F8 Ni2 Pt1, (001) slab, ≈8-Å-thick layer with the outermost F substituted by Cl, indices in the ordered crystal's lattice basis / HSE06 hybrid DFT / net magnetic moment 0.36 μB/atom
Cu2Co8Ni (C2/m) / HSE06 hybrid DFT (remark: doubtful: the cell isn't fully relaxed) / net magnetic moment 1.54 μB/atom
platinum ditelluride (PtTe2) (P-3m1), Zn replacing Pt (ZnPt), 1 out of 9 / DFT (PBEsol) / density of states within about 0.4 eV of the Fermi level 0.407 states/eV per atom
dicobalt boride (Co2B) (I4/mcm) / r2SCAN meta-GGA / density of states within about 0.4 eV of the Fermi level 0.648 states/eV per atom / spin polarisation near the Fermi level -60.30 % / largest spin moment on one atom 1.450 μB; vs expt.: ordered moment 0.81 μB (single crystal, for Co, magnetometry)
U2Ir2Sn (P4/mbm) / HSE06 hybrid DFT / calculated band gap 0.00 eV
Sn1 Ti3 (I4/mmm), vanadium replacing Ti (site 1 of 2), 1 out of 27 / HSE06 hybrid DFT / spin polarisation near the Fermi level -6.09 % / net spin moment of the cell 0.248 μB / largest spin moment on one atom 2.439 μB
Br2 Cl4 Rb2 Zr1 (C2/m), Y replacing Zr (YZr), 1 out of 4 / r2SCAN meta-GGA / substitution energy 1.18 eV
Al2 Ga2 In3 Sb7 (Cm), neutral Ga-on-Sb antisite defect (GaSb) (site 4 of 7), calculated in a cell of 42 atoms / HSE06 hybrid DFT / calculated gap between filled and empty levels 0.000 eV
F8 Mg1 Sb2, two-dimensional structure / HSE12s / calculated widest gap near the Fermi level 6.672 eV / calculated gap between filled and empty levels 6.672 eV
Ag7 Cr1 (Fm-3m) / HSEsol / density of states within about 0.4 eV of the Fermi level 0.258 states/eV per atom / spin polarisation near the Fermi level -9.07 % / largest spin moment on one atom 4.272 μB
Sc4HfAl2 (R-3m), (0001) surface, 21.8 Å film / MS1 / density of states within about 0.2 eV of the Fermi level 1.068 states/eV per atom
ordered Hf0.5Ti1.5C (P-3m1) / PET-OMat-S (machine-learned potential) / formation energy -0.65 eV/atom
Al1 Au1 Ti1 (I4mm), (100) facet, 8.8 Å thick / r2SCAN meta-GGA / density of states within about 0.2 eV of the Fermi level 0.709 states/eV per atom
ordered Mg0.5Cd0.25Hg0.25Se (Cm), (010) facet, 4.3 Å thick / DFT-LDA / ionization energy 6.18 eV
Hf2S3Te (Pm) / rVV10 / lowest optical phonon at the zone centre (negative if imaginary) 56.39 cm⁻¹
Co1 Ni2 Si3 (P2_1/m) / r2SCAN meta-GGA / lattice constant a 5.553 Å / lattice constant b 3.207 Å / lattice constant c 7.580 Å / density 6.442 g/cm³ / mean distance to the nearest neighbour 2.320 Å / β of the conventional cell 95.64 °